Computed values

When IrNb3 (Pm-3n) is measured, the volume is 16.92 Å³/atom (diffraction). According to PET-OMAD-S (machine-learned potential), A15 IrNb3 has a volume of 16.7 Å³ per atom.
At the HSE06@PBE level, ZnCdMg2S4 in I-42m, #121 (+2.4% biaxial strain in the (001) plane, other dimensions held) shows a calculated smallest direct gap of 3.048 eV.
Experimentally, unstrained SnO2 (rutile, P42/mnm) has a highest zone-centre phonon of 782 cm⁻¹ (single crystal, B2g, Raman active). According to r²SCAN, rutile SnO2 in P42/mnm (-1% biaxial strain in the (110) plane) (remark: without LO-TO splitting) has a top optical phonon of 785 cm⁻¹.
At the CHGNet 0.3.0 (machine-learned potential) level, a sheet of WS2 (+2% biaxial strain in its plane) shows an energy relative to the unstrained cell of 6.330 meV/atom and a mean in-plane stress, positive in tension of 1.269 N/m.
At the PET-OMat-S (machine-learned potential) level, Nb6CN5 in P2/m shows a lowest optical phonon at the zone centre (negative if imaginary) of -208.8 cm⁻¹.
At the r²SCAN level, In3Sc4N7 in R-3m, #166 (R-3m order with 29% unlike pairs) shows a calculated band gap of 1.44 eV.
According to CHGNet 0.3.0 (machine-learned potential), Zr3HfO8 in C2/m, #12 has a volume of 13.2 Å³ per atom.
At the PBE+D3(BJ) level, WSSe in P-6m2, #187 (P-6m2 order with 0% unlike pairs) shows a volume of 18.6 Å³ per atom.
According to r²SCAN, gadolinium sesquioxide (Gd2O3) in P-3m1, #164 (on the lattice of La2O3) has a net moment of 2.80 μB per atom.
As measured, Ag2CO3 (P21/m) has a band gap of 2.5 eV (monoclinic). According to GW (G0W0 from PBE), Ag2CO3 in P21/m has a calculated band gap of 1.73 eV.
At the SevenNet-l3i5 (machine-learned potential) level, AlGa2ScO6 in R3, #146 (R3 order with 54% unlike pairs) shows an elastic constant C44 of 77.13 GPa, a highest zone-centre vibration of the computed cell of 680.0 cm⁻¹ and an energy relative to the R3 order with 46% unlike pairs of -3.233 meV/atom.
As measured, Sb (Pm-3m) has a volume of 31.55 Å³/atom (diffraction). According to DFT-LDA, simple cubic elemental antimony has a volume of 28.4 Å³ per atom.
According to MACE-MPA-0 (machine-learned potential), Hf2YRbO6 in P4/mmm, #123 has a shear modulus (Hill average) of 85.31 GPa, a Young's modulus (Hill average) of 218.5 GPa, an elastic constant C11 of 296.2 GPa, an elastic constant C12 of 86.07 GPa, an elastic constant C13 of 94.55 GPa and an elastic constant C33 of 359.3 GPa.
In experiments on RhAl (Pm-3m), the formation enthalpy is -212.7 kJ/mol, or -1.102 eV/atom (powder, direct synthesis calorimetry). According to GGA-PBEsol, B2 RhAl in Pm-3m, #221 has an energy of formation of -1.07 eV per atom.
According to MACE-MPA-0 (machine-learned potential), lead scandium tantalum oxide (Pb2ScTaO6) in P4/mmm, #123 has a volume of 13.9 Å³ per atom.
At the MACE-MPA-0 (machine-learned potential) level, Zn3BeTe4 in Cm, #8 (+3% uniaxial strain along [001]) shows a volume of 28.3 Å³ per atom.
Measurements on AgCl (Fm-3m) at ambient pressure find an electron mass of 0.43 m_e (polaron mass, cyclotron resonance). According to GGA-PBE, rock-salt silver monochloride in Fm-3m, #225 (at 1 GPa) has a mean electron mass of 0.27 electron masses.
According to GGA-PBEsol, In2O in Pn-3m (remark: doubtful) has an elastic constant C11 of 75.47 GPa and an elastic constant C12 of 47.90 GPa.
According to GGA-PBEsol, Ag3La in R-3m, #166 (at 12 GPa) has a volume of 19.0 Å³ per atom.
According to GGA-PBE, W2VGeSi5 in I4mm, #107 has a volume of 13.7 Å³ per atom.
When unstrained PbSe (rocksalt, Fm-3m) is measured, the smallest direct gap is 0.29 eV (300 K, direct). At the GGA-PBEsol level, rock-salt lead monoselenide (+0.5% biaxial strain in the (111) plane) (remark: doubtful: the gap is so narrow that the bands may be crossed or inverted) shows a calculated smallest direct gap of 0.185 eV.
At the r²SCAN level, CoNi3Si8 in Pmmm (-0.75% biaxial strain in the (001) plane) shows a density of states within about 0.4 eV of the Fermi level of 0.150 states/eV per atom, an energy relative to the unstrained cell of 1.660 meV/atom and a mean in-plane stress, positive in tension of -2.829 GPa.
At the MACE-MPA-0 (machine-learned potential) level, CrInO3 in R3c, #161 (remark: without LO-TO splitting) shows a top optical phonon of 666 cm⁻¹.
At the rev-vdW-DF2 level, BaGeH4 in P4/nmm shows a volume of 13.3 Å³ per atom.